Ga2PAs (space group P3m1) / MACE-MPA-0 (machine-learned potential) / V/N 22.3 Å³/atom
NaCl-type strontium monotelluride, (001)-plane biaxial strain: +1.6% / DFT-LDA / V/N 36.0 Å³/atom
MoSeTe (space group Pm) / PBE+D3(BJ) / V/N 21.9 Å³/atom
Ti3Co3Ge2Si (space group P-6) / optB88-vdW / V/N 13.6 Å³/atom
PdNiSi (space group F-43m) / DFT (PBE) / V/N 14.7 Å³/atom
TiInN2 (space group P4/mmm) / DFT (PBEsol) / V/N 11.1 Å³/atom
CsPbClBr2 (space group P4/mmm) / WC / V/N 39.3 Å³/atom
ordered HgS0.5Se0.5 (space group P3m1), (0001)-plane biaxial strain: -1.2% / DFT-LDA / V/N 26.3 Å³/atom
B2 indium monobismuthide / PET-OMat-S (machine-learned potential) / V/N 29.8 Å³/atom; vs observed: InBi (P4/nmm): volume = 29.88 Å³/atom (diffraction)
CsCl-type PdIn, under 2.5 GPa pressure / PET-MAD-S 1.6 (machine-learned potential) / V/N 17.2 Å³/atom
ordered Hf0.5Zr0.5GeO4 (space group I-4), (100)-plane biaxial strain: +1.5% / DFT (PBEsol) / V/N 10.5 Å³/atom
Cs3MgBr5 (space group I4/mcm) / DFT (PBEsol) / V/N 38.8 Å³/atom
Fe2Co2Pd (space group R3m) / r2SCAN meta-GGA / V/N 12.4 Å³/atom
Nb2Cu3Ag (space group R-3m) / DFT (PBE) / V/N 15.0 Å³/atom
ordered Ba0.5Sr0.5O (space group R-3m), (0001)-plane biaxial strain: -4.5% / WC / V/N 17.6 Å³/atom
cubic hafnium dioxide (space group Fm-3m), under 9 GPa pressure / r2SCAN meta-GGA / V/N 10.3 Å³/atom; vs observed: HfO2 (Fm-3m) at ambient pressure: volume = 11.15 Å³/atom (diffraction)